Formula	Symmetry	Case	measured	Method	Remark	Result
orthorhombic CaFe3LaO7	Cmm2	-	-	r²SCAN	-	largest spin moment on one atom 3.920 μB
monoclinic Fe5O8Sb	C2	-	-	PBE+U	-	largest spin moment on one atom 4.280 μB
orthorhombic Ga2Lu2Mn2O9	Pbam	-	-	PBE+U	-	largest spin moment on one atom 3.830 μB
tetragonal LaO2SV	P4/mmm	at 8 GPa	-	PBEsol	doubtful	largest spin moment on one atom 0.319 μB
VCl2	C2/m	+4.5% shear strain between [010] and [001]	-	PBE+D3(BJ)	-	largest spin moment on one atom 2.474 μB; energy relative to the unstrained cell 1.112 meV/atom; shear stress 0.402 GPa
WVSeTe3	P3m1	+1.2% biaxial strain in the (0001) plane	-	rev-vdW-DF2	-	largest spin moment on one atom 0.872 μB; energy relative to the unstrained cell 2.884 meV/atom; mean in-plane stress, positive in tension 1.671 GPa
orthorhombic C2GdW	Pnma	-	-	PBE+U	-	largest spin moment on one atom 6.880 μB
FeC2N2S2	P-1	-0.8% biaxial strain in the (001) plane	unstrained FeC2N2S2 (C2/m): ordered moment 4.95 μB (for Fe, 10 K, neutron powder diffraction)	rVV10	-	largest spin moment on one atom 1.554 μB; energy relative to the unstrained cell 0.709 meV/atom; mean in-plane stress, positive in tension -0.930 GPa
rhombohedral CdMnS2	R3m	-	-	revPBE	not the ground state	largest spin moment on one atom 4.356 μB
FeNiCl4	Cmmm	-	-	HSEsol	-	largest spin moment on one atom 3.564 μB
tetragonal O2RuSSr	P4/mmm	-	-	PBEsol	doubtful	largest spin moment on one atom 0.268 μB
MoOS	F-43m	+1.8% shear strain between [001] and [110]	-	SCAN	-	largest spin moment on one atom 1.776 μB
CrTaN2	Cm	-	-	PBEsol	not the ground state; doubtful	largest spin moment on one atom 1.578 μB
monoclinic BiMnS3	C2/m	-	-	LDA	-	largest spin moment on one atom 2.425 μB
LuVB2O6	R-3	-	-	PBE+U	-	largest spin moment on one atom 1.910 μB
triclinic K4Mn3O6	P-1	-	-	r²SCAN	-	largest spin moment on one atom 3.530 μB